## ordered CdSe₀.₅Te₀.₅ in No. 156
DFT (PBEsol) results
modulus of rigidity (Hill average): 14.07 GPa
VRH Young's modulus: 38.30 GPa
energy relative to the Pmn21 phase: 9.55 meV/atom
ν_VRH: 0.361
longitudinal sound speed in the polycrystalline material: 3.356 km/s

## Cu4CrTe3Se in Cm
MACE-MPA-0 (machine-learned potential) results
modulus of rigidity (Hill average): 21.87 GPa
VRH Young's modulus: 57.14 GPa
ν_VRH: 0.306
longitudinal sound speed in the polycrystalline material: 3.564 km/s
aggregate shear-wave velocity VS: 1.884 km/s
Debye temperature ΘD from the average sound velocity: 220.5 K

## Kr in Fm-3m, at 4 GPa
DFT-LDA results
modulus of rigidity (Hill average): 11.60 GPa
VRH Young's modulus: 30.68 GPa
C11: 37.28 GPa
C12: 24.51 GPa
C44: 17.29 GPa

## cubic GeMg₂, constrained to the Mg₂Si lattice
r2SCAN meta-GGA results
modulus of rigidity (Hill average): 51.64 GPa
VRH Young's modulus: 120.3 GPa
C11: 129.8 GPa
C12: 24.81 GPa
C44: 51.08 GPa
lab value: unstrained GeMg2 (Fm-3m): shear modulus 46.9 GPa (single crystal, isotropic average of measured single-crystal elastic constants), C11 118 GPa (single crystal, 298 K, adiabatic), C12 23 GPa (sound velocities), C44 46.5 GPa

## AgCuInY in No. 216
PET-OMat-S (machine-learned potential) results
modulus of rigidity (Hill average): 26.83 GPa
VRH Young's modulus: 72.11 GPa
C11: 99.16 GPa
C12: 65.86 GPa
C44: 36.94 GPa
ν_VRH: 0.344

## AuSn in No. 221
PET-MAD-S 1.6 (machine-learned potential) results
modulus of rigidity (Hill average): 3.54 GPa
VRH Young's modulus: 10.47 GPa
ν_VRH: 0.478
longitudinal sound speed in the polycrystalline material: 2.614 km/s
aggregate shear-wave velocity VS: 0.540 km/s
Debye temperature ΘD from the average sound velocity: 66.01 K
lab value: AuSn (δ, P63/mmc): Young's modulus 87 GPa (bulk specimen, nanoindentation), Poisson's ratio 0.3 (polycrystal, resonance)

## AlYZn₂ in No. 194, constrained to the YPd₂Al lattice
PET-MAD-S 1.6 (machine-learned potential) results
modulus of rigidity (Hill average): 36.39 GPa
VRH Young's modulus: 92.85 GPa
C11: 132.9 GPa
C12: 50.51 GPa
C13: 53.83 GPa
C33: 70.62 GPa

## Ba₂BiO₆P in No. 225
DFT (PBEsol) results
modulus of rigidity (Hill average): 72.78 GPa
VRH Young's modulus: 188.1 GPa
ν_VRH: 0.292
longitudinal sound speed in the polycrystalline material: 5.721 km/s
aggregate shear-wave velocity VS: 3.100 km/s

## CuNi₂PdSn₄ in No. 164
SevenNet-l3i5 (machine-learned potential) results
modulus of rigidity (Hill average): 19.34 GPa
VRH Young's modulus: 54.42 GPa
C11: 112.0 GPa
C12: 98.33 GPa
C13: 75.33 GPa
C33: 154.7 GPa

## As₂CuK₄Rb in No. 166, constrained to the RbK₄CuSb₂ lattice
PET-MAD-S 1.6 (machine-learned potential) results
modulus of rigidity (Hill average): 5.97 GPa
VRH Young's modulus: 15.04 GPa
C11: 23.06 GPa
C12: 9.56 GPa
C13: 4.41 GPa
C33: 14.73 GPa

## OPt₃Zr in No. 221, constrained to the Ti₃ZrO lattice
r2SCAN meta-GGA results
modulus of rigidity (Hill average): 34.10 GPa
VRH Young's modulus: 97.38 GPa
C11: 389.2 GPa
C12: 143.4 GPa
C44: 8.69 GPa
ν_VRH: 0.428

## ClCs₂I₃Mg in No. 71
DFT (PBEsol) results
modulus of rigidity (Hill average): 5.78 GPa
VRH Young's modulus: 15.45 GPa
ν_VRH: 0.335
longitudinal sound speed in the polycrystalline material: 2.365 km/s
aggregate shear-wave velocity VS: 1.177 km/s

## CsO₂Tm in No. 166
MACE-MPA-0 (machine-learned potential) results
modulus of rigidity (Hill average): 46.30 GPa
VRH Young's modulus: 116.7 GPa
C11: 178.4 GPa
C12: 51.99 GPa
C13: 31.60 GPa
C33: 150.0 GPa

## Ti2CdCl4 in C2/m, on the lattice of Ti2CdBr4
PET-OMat-S (machine-learned potential) results
remark: doubtful: it relaxed to a cell whose proportions differ from the given one's by over 8%
modulus of rigidity (Hill average): 5.12 GPa
VRH Young's modulus: 10.64 GPa
ν_VRH: 0.039
longitudinal sound speed in the polycrystalline material: 2.027 km/s
aggregate shear-wave velocity VS: 1.404 km/s
Debye temperature ΘD from the average sound velocity: 143.3 K

## Mg₇MnO₈ in No. 123
SevenNet-l3i5 (machine-learned potential) results
modulus of rigidity (Hill average): 83.22 GPa
VRH Young's modulus: 201.5 GPa
C11: 205.5 GPa
C12: 76.62 GPa
C13: 71.40 GPa
C33: 194.8 GPa

## ordered MnSe₀.₇₅S₀.₂₅ in No. 215
SevenNet-0 (machine-learned potential) results
remark: not the ground state
modulus of rigidity (Hill average): 14.62 GPa
VRH Young's modulus: 40.30 GPa
C11: 66.77 GPa
C12: 49.20 GPa
C44: 20.58 GPa
ν_VRH: 0.378

## FrCrTe2 in R-3m
r2SCAN meta-GGA results
modulus of rigidity (Hill average): 20.82 GPa
VRH Young's modulus: 51.78 GPa
C11: 63.79 GPa
C12: 15.99 GPa
C13: 19.42 GPa
C33: 66.00 GPa

## CN₂O₂Y₂ in No. 194
DFT (PBEsol) results
modulus of rigidity (Hill average): 28.89 GPa
VRH Young's modulus: 80.69 GPa
C11: 194.3 GPa
C12: 93.71 GPa
C13: 88.67 GPa

## CoGeTi in No. 194
MACE-MPA-0 (machine-learned potential) results
modulus of rigidity (Hill average): 60.13 GPa
VRH Young's modulus: 161.6 GPa
energy relative to the P-62m phase: 45.12 meV/atom
ν_VRH: 0.344
longitudinal sound speed in the polycrystalline material: 5.888 km/s
aggregate shear-wave velocity VS: 2.874 km/s

## CaHMgP in No. 166
r2SCAN meta-GGA results
modulus of rigidity (Hill average): 41.24 GPa
VRH Young's modulus: 98.95 GPa
C11: 117.3 GPa
C12: 36.15 GPa
C13: 27.25 GPa

## SrI2 in R-3m
r2SCAN+D3(BJ) results
modulus of rigidity (Hill average): 5.82 GPa
VRH Young's modulus: 14.93 GPa
C11: 24.15 GPa
C12: 8.03 GPa
C13: 7.14 GPa

## Al₈CoGa₄PtY₂ in No. 139
SevenNet-l3i5 (machine-learned potential) results
modulus of rigidity (Hill average): 29.55 GPa
VRH Young's modulus: 79.96 GPa
C11: 130.8 GPa
C12: 72.05 GPa
C13: 70.62 GPa
C33: 127.5 GPa

## BrF₆Rb in No. 166, constrained to the CsBrF₆ lattice
r2SCAN meta-GGA results
modulus of rigidity (Hill average): 2.26 GPa
VRH Young's modulus: 6.17 GPa
C11: 13.97 GPa
C12: 4.96 GPa
C13: 2.91 GPa

## PV in No. 109
PET-OMAD-S (machine-learned potential) results
modulus of rigidity (Hill average): 117.4 GPa
VRH Young's modulus: 290.2 GPa
C11: 324.2 GPa
C12: 160.4 GPa
C13: 111.0 GPa
C33: 259.3 GPa